DFT-LDA gives GeHfO4 (space group F-43m, No. 216) (remark: without LO-TO splitting) a highest Γ-point phonon frequency of 1032 cm^-1. DFT (PBE) predicts that YInB2N4 (space group Cm) (remark: without LO-TO splitting) has a highest Γ-point phonon frequency of 1243 cm^-1. PET-OMat-S (machine-learned potential) gives FeNiAgPb (space group P4mm, No. 99) (remark: without LO-TO splitting) a highest Γ-point phonon frequency of 174 cm^-1. SevenNet-0 (machine-learned potential) gives BaBiO2I (space group Cmcm, No. 63) (remark: without LO-TO splitting) a highest Γ-point phonon frequency of 537 cm^-1. DFT (r2SCAN) gives Mg2SnSiN4 (space group I-4, No. 82) (uniaxial strain ∥ [001]: +1.6%) (remark: without LO-TO splitting) a highest Γ-point phonon frequency of 784 cm^-1. MACE-MPA-0 (machine-learned potential) predicts that Pt6CuAl (space group P4/mmm, No. 123) (remark: without LO-TO splitting) has a highest Γ-point phonon frequency of 207 cm^-1. DFT-LDA gives ε-InSe (remark: without LO-TO splitting) a highest Γ-point phonon frequency of 235 cm^-1. In the lab, it shows a highest zone-centre phonon of 226 cm⁻¹ (Raman scattering). EAM (force field) gives FeNi2 (space group I4/mmm, No. 139) (remark: without LO-TO splitting) a highest Γ-point phonon frequency of 431 cm^-1.